DFT-HSE06 predicts that MgAmH<sub>4</sub> (space group No. 36) has a theoretical band gap of 0.20 eV.
DFT-HSE06 predicts that C<sub>14</sub>H<sub>16</sub>N<sub>2</sub>O<sub>8</sub>Zn (space group No. 2) has a theoretical band gap of 2.87 eV.
DFT-HSE06 gives Mn5SiP2 (space group Immm) a theoretical band gap of 0.00 eV.
DFT-HSE06 gives Na2BaPuCl8 (space group P2/m) a theoretical band gap of 1.52 eV.
DFT-HSE06 gives Tl2TeI6 (space group P21/c) a theoretical band gap of 2.06 eV. Measurements on it find an optical gap of 1.47 eV (optical).
DFT-HSE06 predicts that MnRbCsF<sub>5</sub> (space group No. 47) has a theoretical band gap of 4.11 eV.
DFT-HSE06 gives AlNdBa<sub>2</sub>O<sub>5</sub> (space group No. 4) (remark: 4f levels left out) a theoretical band gap of 5.31 eV.
DFT-HSE06 predicts that LiMo2O4 (space group C2/c) has a theoretical band gap of 1.47 eV.
r2SCAN+rVV10 predicts that Sn(SCN)2 (space group P-1) has a theoretical band gap of 2.61 eV. Experimentally, it has an optical gap of 3.37 eV (powder, diffuse reflectance).
DFT-HSE06 predicts that AlAuSe<sub>2</sub> (space group No. 84) has a theoretical band gap of 3.40 eV.
DFT-HSE06 predicts that RhLuPo (space group No. 216) has a theoretical band gap of 0.00 eV.
DFT-HSE06 gives Cr<sub>2</sub>Na<sub>2</sub>AsS<sub>6</sub> (space group No. 12) a theoretical band gap of 0.80 eV.
DFT-r2SCAN predicts that In<sub>6</sub>CuSr (space group No. 123) has a theoretical band gap of 0.00 eV.
DFT-HSE06 predicts that Zn2Ti3O8 (space group P4332) has a theoretical band gap of 4.42 eV.
DFT-HSE06 predicts that C₉H₆DyN₃O₇ (space group P-1, No. 2) (remark: 4f levels left out) has a theoretical band gap of 3.24 eV.
DFT-HSE06 predicts that Rh<sub>5</sub>CsS<sub>8</sub> (space group No. 12) has a theoretical band gap of 1.39 eV.
DFT-r2SCAN predicts that ZnCo<sub>4</sub>Fe<sub>3</sub> (space group No. 123) has a theoretical band gap of 0.00 eV.
DFT-HSE06 gives C<sub>6</sub>H<sub>16</sub>I<sub>2</sub>N<sub>2</sub>Pd (space group No. 15) a theoretical band gap of 2.68 eV.
DFT-HSE06 predicts that UCrCsO<sub>6</sub> (space group No. 14) has a theoretical band gap of 3.50 eV.
DFT-r2SCAN gives CaCrFeP2 (space group I-4m2) a theoretical band gap of 0.00 eV.
DFT-r2SCAN predicts that Mg2Rh3Si (space group Cmmm) has a theoretical band gap of 0.00 eV.
DFT-r2SCAN predicts that Zn<sub>3</sub>Cr<sub>4</sub>Mo<sub>2</sub>C<sub>3</sub> (space group No. 15) has a theoretical band gap of 0.00 eV.
DFT-HSE06 gives GeAsP (space group P1) a theoretical band gap of 0.67 eV.
DFT-HSE06 gives C<sub>17</sub>H<sub>16</sub>N<sub>2</sub>S<sub>3</sub> (space group No. 2) a theoretical band gap of 3.75 eV.
DFT-r2SCAN gives ordered Ga<sub>0.3</sub>Al<sub>0.7</sub> (space group No. 12) a theoretical band gap of 0.00 eV.
DFT-HSE06 predicts that ThMgK<sub>2</sub>Te<sub>4</sub> (space group No. 10) has a theoretical band gap of 1.81 eV.
r2SCAN+rVV10 predicts that Ag<sub>6</sub>SeCl<sub>12</sub> (space group No. 148) has a theoretical band gap of 0.00 eV.
DFT-HSE06 gives AmPaRa<sub>2</sub>O<sub>6</sub> (space group No. 225) a theoretical band gap of 3.11 eV.
DFT-HSE06 predicts that RaAlBO<sub>3</sub>F<sub>2</sub> (space group No. 190) has a theoretical band gap of 7.74 eV.
DFT-HSE06 gives Hf3Se4 (space group C2/m) a theoretical band gap of 0.00 eV.
DFT-HSE06 predicts that PtRb<sub>2</sub>Cl<sub>4</sub>F<sub>2</sub> (space group No. 139) has a theoretical band gap of 3.22 eV.
GW (G₀W₀@r2SCAN) predicts that V<sub>2</sub>DyK<sub>3</sub>O<sub>8</sub> (space group No. 164) (remark: 4f levels left out) has a theoretical band gap of 6.04 eV.